DFT results

Calculations on hexagonal Al$_{6}$Fe$_{2}$SrSi$_{3}$ in #191 with r2SCAN meta-GGA yield a calculated bandgap of 0.00 eV.
Calculations on orthorhombic Al$_{4}$Li$_{4}$Si$_{3}$ in #71 (wavelength: 300, thickness: 10) with DFT (PBEsol) yield a lowest plasma energy ħω_p over all polarisations of 3.86 eV, a reflectance (300 nm) of 75 %, a LSPR quality factor −ε′/ε″ (λ = 300 nm) of 1.40, a CIELAB lightness of 84, an a* of 0.00 and a b* of -1.
With evGW0, we obtain for tetragonal Ba$_{4}$Sb$_{2}$O in #107 a calculated bandgap of 1.65 eV.
With r2SCAN, static, by perturbation theory, we obtain for orthorhombic TaCdAgS$_{4}$ in #23 a powder-averaged static SHG coefficient of 10.19 pm/V and a max. static d$_{eff}$ (all polarizations parallel) of 13.92 pm/V.
Calculations on Rb2LuInF6 in I4/m with r2SCAN+rVV10 yield a density of 4.90 g cm⁻³, a decomposition energy ΔE$_{d}$ (compound minus competing phases) of 107 meV per atom and a cohesive energy per atom of 4.71 eV atom⁻¹.
Calculations on monoclinic ThRb$_{2}$Br$_{6}$ in #14 with r2SCAN+rVV10 yield an atomic volume of 37.2 Å³/atom.
Calculations on RbCdSb in P63/mmc with HSE06 hybrid DFT yield a calculated smallest direct band-gap energy E$_{g}$,dir of 0.67 eV.
With r2SCAN meta-GGA, we obtain for MgGa3 in Pm-3m a magnetic moment of 0.00 μ_B/atom.
Calculations on scheelite-type Mo$_{2}$TbLiO$_{8}$ in #82 with r2SCAN meta-GGA (remark: 4f levels left out) yield a calculated bandgap of 3.57 eV.
Calculations on perovskite ZrBaS$_{3}$ with r2SCAN meta-GGA yield a high-frequency dielectric constant of 8.23, a frequency of the lowest Γ-point optical mode of 51 cm-1 and an ω$_{max}$(Γ) with LO–TO splitting of 422 cm-1.
With r2SCAN+rVV10, we obtain for orthorhombic KB$_{2}$PO$_{6}$ in #33 an atomic volume of 13.0 Å³/atom.
With r2SCAN+rVV10, we obtain for orthorhombic Au$_{2}$BaP$_{4}$ in #70 a formation enthalpy of -0.53 eV atom⁻¹.
Calculations on tetragonal InPS$_{4}$ in #82 with r2SCAN meta-GGA yield a magnetic moment of 0.00 μ_B/atom.
With DFT (PBEsol), we obtain for tetragonal HfH$_{2}$ a resistivity of a square wire of width 8 nm at 300 K of 32.0 μΩ cm.
With r2SCAN meta-GGA, we obtain for rhombohedral SiO$_{2}$ in #148 a calculated smallest direct band-gap energy E$_{g}$,dir of 6.57 eV. When SiO2 (P42/mnm) is measured, the optical gap is 8.75 eV (single crystal, 290 K, optical absorption threshold).
Calculations on orthorhombic InCaSrN in #59 with r2SCAN+rVV10 yield a density of 4.52 g cm⁻³, a decomposition energy ΔE$_{d}$ (compound minus competing phases) of 44 meV per atom, a cohesive energy per atom of 3.66 eV atom⁻¹ and a DOS at E$_{F}$ of 0.29 per eV per atom.
With r2SCAN+rVV10, we obtain for monoclinic Hf$_{2}$Cl$_{7}$ in #5 (remark: without LO-TO splitting) an ω$_{max}$(Γ) of 376 cm-1.
Calculations on hexagonal AlGaLi in #187 with DFT (PBEsol) yield a formation enthalpy of -0.14 eV atom⁻¹.
With r2SCAN meta-GGA, we obtain for perovskite PdCaH$_{3}$ in #221 an atomic volume of 10.1 Å³/atom.
With a learned potential, quasi-harmonic to first order, on a structure that the potential relaxed and DFT didn't, we obtain for rhombohedral Cu$_{3}$Ge$_{4}$As$_{7}$ in #146 a linear thermal expansion coefficient α$_{c}$ at 300 K calculated with a machine learning interatomic potential of 7.3 ×10⁻⁶ K⁻¹.
Calculations on K2WO4 in Fd-3m (temperature: 300) with Boltzmann equation in PET-MAD, on a structure that the potential relaxed and DFT didn't yield an average phonon thermal conductivity at 300 K from Boltzmann transport with an ML potential of 1.69 W/m·K, a highest principal lattice thermal conductivity at 300 K from the Peierls–Boltzmann equation with a machine-learned force field of 1.69 W/m·K, a lowest principal lattice thermal conductivity (LTC) at 300 K from a phonon BTE calculation with a machine learning potential (MLP) of 1.69 W/m·K, a κ$_{L}$,max/κ$_{L}$,min at 300 K (MLIP, BTE) of 1.00, a MLIP-BTE average κ$_{lat}$ at 300 K with no isotope scattering of 1.70 W/m·K and an average phonon broadening relative to mode frequency at 300 K from the BTE with a machine-learning force field of 4.6 %.
Calculations on Li2WO4 in I-42m with r2SCAN meta-GGA yield a density of 4.65 g cm⁻³ and a cohesive energy per atom of 5.57 eV atom⁻¹.
With r2SCAN+rVV10, we obtain for ZnThN2 in R-3m a formation enthalpy of -1.14 eV atom⁻¹.
Calculations on monoclinic SnGeOF$_{2}$ in #12 with HSE06 hybrid DFT yield a calculated bandgap of 3.87 eV.